Simulation summary

Formula & Space group & System & Theory & Remark & Result & experiment \\
\hline
UFeC2 & P4/nmm & Lu substituting for U, 1 in 8 & r²SCAN & - & average DOS within approximately ±0.4 eV of the Fermi level 0.916 states/eV per atom & - \\
tetragonal CoSn$_{4}$ & I4$_{1}$/acd & (110) slab, 4.3 Å thick film & HSE12 & - & average DOS within approximately ±0.2 eV of the Fermi level 0.281 states/eV per atom & - \\
tetragonal Hf$_{2}$TiGa$_{2}$ & P4/mbm & (100) slab, 6.9 Å thick film & r²SCAN & - & average nearest-neighbor distance 2.672 Å; extent of the slab's atomic coordinates along the surface normal 5.492 Å; shortest nearest-neighbor distance 2.593 Å & - \\
tetragonal YCu$_{4}$Al$_{2}$ & I4/mmm & - & WC & - & average DOS within approximately ±0.2 eV of the Fermi level 0.385 states/eV per atom & - \\
Y10Sn3As3 & P-62m & neutral O interstitial, 32-atom cell, from the pure elements & r²SCAN & - & energy of formation -5.9 eV & - \\
cubic CaZn & Pm$\bar{3}$m & (110) slab, 20.4 Å thick film & optB86b-vdW & - & average DOS within approximately ±0.2 eV of the Fermi level 0.740 states/eV per atom & - \\
orthorhombic Mg$_{2}$ZnO$_{3}$ & Ama2 & S$_{O}$ defect (site 1 of 3), on 1 of 12 sublattice sites & HSE & - & calculated maximum gap around the Fermi energy 3.252 eV; calculated occupied-unoccupied gap 3.252 eV & - \\
rhombohedral thallium hexafluoroarsenate & R$\bar{3}$ & - & HSE & - & cell length a 7.668 Å; cell length c 7.771 Å; theoretical density 4.951 g cm⁻³; average nearest-neighbor distance 1.907 Å; shortest nearest-neighbor distance 1.743 Å & a = 7.55 Å (powder XRD) \\
XA-type Fe$_{2}$CoSi & - & - & GGA-PBEsol & - & average DOS within approximately ±0.4 eV of the Fermi level 0.572 states/eV per atom; DOS spin polarization near E$_{F}$ 6.09 %; largest on-site spin moment 2.630 μB & - \\
monoclinic ScHf$_{2}$NbO$_{8}$ & C2 & F$_{O}$ defect (4-fold site), on 1 of 16 sublattice sites & BEEF-vdW & - & M$_{tot}$ per cell 1 μB; largest on-site spin moment 0.695 μB & - \\
CrAl12 & Im-3 & (001) surface, 7.5 Å film & LDA+SOC & - & net magnetic moment μ 0.1 μB/atom & - \\
monoclinic yttrium oxide & C2/m & (001) slab, 5.6 Å thick film & HISS & - & electron affinity (EA) 1.4 eV & Y2O3 (Ia-3): electron affinity 1.84 eV \\
tetragonal MgY$_{2}$Ag & P4/mmm & (110) slab, 5.2 Å thick film & r2SCAN+SOC & doubtful: it includes the strain energy of another functional's geometry & surface energy σ 1.1 J/m2 & - \\
Pd2CoNiSb8 & P-1 & - & HSE & - & formation enthalpy -0.3 eV/atom & - \\
monoclinic ordered InAs$_{0.4}$Sb$_{0.6}$ & Cm & - & r²SCAN & - & cell length a 14.98 Å; unit-cell edge length b 4.504 Å; cell length c 11.06 Å & - \\
Ru2NiAgAl6 & Amm2 & neutral Ru vacancy (next to 9 Al, 1 Ni and 4 Ru), 30-atom cell, from the pure elements & PET-OMat-S (machine-learned potential) & - & energy of formation 2.0 eV & - \\
Li2TlAsSe2S2 & Fmm2 & - & SevenNet-0 (machine-learned potential) & doubtful: it relaxed to a cell whose proportions differ from the given one's by over 8% & Hill shear modulus 6.41 GPa; Hill-averaged Young's modulus 17.39 GPa; frequency of the highest optical mode at Γ in the computed cell 327.9 cm^-1; excess enthalpy over a mechanical mixture of I$\bar{4}$2m Li$_{2}$TlAsS$_{4}$ and I$\bar{4}$2m Li$_{2}$TlAsSe$_{4}$ 3.633 meV/atom; VRH Poisson's ratio 0.356; longitudinal sound velocity v$_{l}$ (polycrystalline) 2.562 km s⁻¹ & - \\
monoclinic Bi$_{2}$SO$_{6}$ & C2/c & H$_{O}$ defect (site 1 of 3), 2.78% H doping & LDA & - & calculated maximum gap around the Fermi energy 2.207 eV; calculated occupied-unoccupied gap 0.246 eV & - \\
triclinic In$_{6}$Ga$_{2}$PNAs$_{6}$ & P1 & - & HSE & doubtful: the gap is so narrow that the bands may be crossed or inverted & calculated band gap E$_{g}$ 0.0 eV & - \\
tetragonal TiPt$_{7}$ & I4/mmm & (100) slab, 9.7 Å thick film & SG4 & - & work function 5.2 eV & - \\
VCo2Ni & R-3m & (0001) surface, 12.0 Å film & r²SCAN & doubtful & average DOS within approximately ±0.2 eV of the Fermi level 0.678 states/eV per atom; DOS spin polarization near E$_{F}$ -71.29 %; largest on-site spin moment 1.873 μB & - \\
rhombohedral IGZO & R3m & Li$_{In}$ defect, on 1 of 4 sublattice sites & HISS & doubtful & calculated maximum gap around the Fermi energy 2.292 eV & undoped InGaZnO4 (phase not stated): band gap 3.4 eV \\
monoclinic La$_{4}$Ru$_{4}$AlGa & C2 & - & r²SCAN & - & average distance from Al to its 4 nearest neighbors 2.587 Å; average distance from Ga to its 4 nearest neighbors 2.614 Å & - \\
tetragonal Co$_{2}$ZrGe$_{2}$ & I4/mmm & (100) slab, 5.7 Å thick film & GGA-PBEsol & - & work function 4.5 eV & - \\
orthorhombic Ti$_{4}$Nb$_{3}$Pd & Pmmm & V$_{Pd}^{0}$ defect, 32-atom host supercell & GGA-PBEsol & - & average DOS within approximately ±0.4 eV of the Fermi level 1.460 states/eV per atom & - \\
monoclinic SbVS$_{4}$ & P2/m & two-dimensional structure, N = 3 layers & r2SCAN+D3(BJ) & - & energy of cleavage 0.3 J/m2 & - \\
tetragonal Pb$_{2}$OF$_{2}$ & P4$_{2}$/nmc & (100) slab, 8.2 Å thick film & HSE & - & average nearest-neighbor distance 2.294 Å; extent of the slab's atomic coordinates along the surface normal 8.241 Å; shortest nearest-neighbor distance 2.228 Å & - \\
Ba2FeBiO6 & Fm-3m & - & HSE & not the ground state & calculated band gap E$_{g}$ 0.0 eV & - \\
GeSi4 & I41/a & As substituting for Ge, 1 in 8 & r2SCAN+SOC & - & calculated maximum gap around the Fermi energy 0.701 eV; calculated occupied-unoccupied gap 0.000 eV & Si0.8Ge0.2 (alloy, amorphous): optical gap 1.62 eV (film, hydrogenated (a-Si1-xGex:H), glow discharge) \\
orthorhombic Sc$_{2}$O$_{2}$ClBr & Pmm2 & two-dimensional structure, 1L & rVV10 & - & formation enthalpy -3.1 eV/atom & - \\
MnAl12 & Im-3 & Sn substituting for Al, 1 in 24 & HSE & doubtful: it includes the strain energy of another functional's geometry & substitution energy 0.8 eV & - \\
orthorhombic CaZnSO & Pmm2 & - & GGA-PBEsol & - & effective mass of electrons 0.34 m₀ & - \\